At the rVV10 level, PS$_{2}$ [P2$_{1}$] shows a volume of 22.6 Å³ per atom.
At the r²SCAN+D3(BJ)-ATM level, gahnite (ZnAl$_{2}$O$_{4}$) shows a volume of 9.4 Å³ per atom. In the lab, ZnAl2O4 (Fd-3m) shows a volume of 9.46 Å³/atom (diffraction).
According to DFT (PBEsol), CdSb$_{2}$ [Pna2$_{1}$] has a transverse speed of sound in a polycrystal of 1.672 km/s and an elastic Debye temperature of 170.3 K.
According to HISS+SOC, NbGe2 [I4/mmm] (on the lattice of VGe2) has a density of states within about 0.2 eV of the Fermi level of 0.199 states/eV per atom and a mean Fermi velocity of 9.763 10⁵ m/s.
According to r²SCAN+D3(BJ), Ba$_{2}$SnOS$_{3}$ [Immm] (remark: without LO-TO splitting) has a highest zone-center phonon frequency of 505 cm⁻¹.
At the DFT (PBEsol) level, Cs$_{2}$SnHgCl$_{6}$ [R$\bar{3}$] (remark: without LO-TO splitting) shows a highest zone-center phonon frequency of 226 cm⁻¹.
According to GFN1-xTB (tight binding), Nb$_{7}$Mo [I4/mmm] has a bulk modulus of 111 GPa.
According to r2SCAN meta-GGA, TiNbN [P4/nmm] has a lowest optical phonon at the zone centre (negative if imaginary) of 126.0 cm⁻¹.
According to DFT (PBEsol), HfV$_{4}$W [F$\bar{4}$3m] has a volume of 14.7 Å³ per atom.
According to r2SCAN meta-GGA, B20 PtAl [P213] (+3.6% uniaxial strain along [111]) has a density of states within about 0.2 eV of the Fermi level of 0.200 states/eV per atom, an energy relative to the unstrained cell of 11.78 meV/atom and a uniaxial stress, positive in tension of 7.015 GPa.
According to r2SCAN meta-GGA, In2Ga2AlAs5 [Imm2] (on the lattice of In2Ga2AlSb5) has a mean distance to the nearest neighbour of 2.684 Å and a mean distance from the As site to its 4 nearest neighbours of 2.733 Å.
According to HSE06 hybrid DFT, Mg$_{2}$SiS$_{4}$ [I$\bar{4}$2m] has a volume of 23.5 Å³ per atom.
According to DD-RSH-CAM, SrZnO$_{2}$ [Cmcm] (fixed BaZnO$_{2}$ cell) has a calculated smallest direct gap of 4.380 eV. As measured, SrZnO2 (Pnma) has a band gap of 3.95 eV (nanostructure, optical absorption edge).
At the r²SCAN+rVV10 level, RhAsSe [P2$_{1}$3] shows a volume of 17.5 Å³ per atom.
At the HSE06 hybrid DFT level, MgTe [R3m] (under an applied pressure of 1.5 GPa) shows a calculated band gap of 3.46 eV. In experiments on MgTe (phase not stated) at ambient pressure, the band gap is 3.49 eV.
According to DFT-LDA, CaAlF$_{6}$ [Fm$\bar{3}$m] (+0.75% uniaxial deformation along [111]) has a density of states within about 0.2 eV of the Fermi level of 1.274 states/eV per atom, an energy relative to the unstrained cell of 0.042 meV/atom and a uniaxial stress, positive in tension of 0.121 GPa.
According to HSE06 hybrid DFT, Cu$_{4}$Zn$_{2}$Si$_{2}$Se$_{5}$S$_{3}$ [P1] has a calculated smallest direct gap of 2.098 eV.
At the r²SCAN+rVV10 level, CaPdCu2 [R3m] shows a formation energy of -0.23 eV per atom.
At the PET-OMat-S (machine-learned potential) level, SrMg$_{3}$S$_{4}$ [P4/mmm] shows a formation energy of -1.49 eV per atom.
At the DFT (PBEsol) level, TaRuBi [F$\bar{4}$3m] shows a calculated smallest direct gap of 0.855 eV.
At the DFT (PBEsol) level, Tl4H3F [I4/mmm] shows a density of states within about 0.2 eV of the Fermi level of 0.221 states/eV per atom.
According to DFT (PBEsol), SrPd2In [R-3m] has a resistivity times mean free path, ρλ (mean over directions) of 11.73 10⁻¹⁶ Ω m², a resistivity times mean free path, ρλ (in the basal plane) of 9.320 10⁻¹⁶ Ω m², a resistivity times mean free path, ρλ (along c) of 24.31 10⁻¹⁶ Ω m², a Poisson's ratio (Hill average) of 0.291, a longitudinal speed of sound in a polycrystal of 3.473 km/s and a transverse speed of sound in a polycrystal of 1.886 km/s.
According to PBEsol+SOC, CrCo2In [Fm-3m] (on the lattice of TiCo2In) has a density of states within about 0.2 eV of the Fermi level of 1.286 states/eV per atom, a largest spin moment on one atom of 1.952 μB and a largest orbital moment on one atom, in size of 0.016 μB.
According to r2SCAN meta-GGA, Li2MgZnH6 [R3] (at 12 GPa) has a lowest optical phonon at the zone centre (negative if imaginary) of 170.4 cm⁻¹, a mean electronic relative permittivity of 4.580 and a long-wavelength refractive index (mean over directions) of 2.140.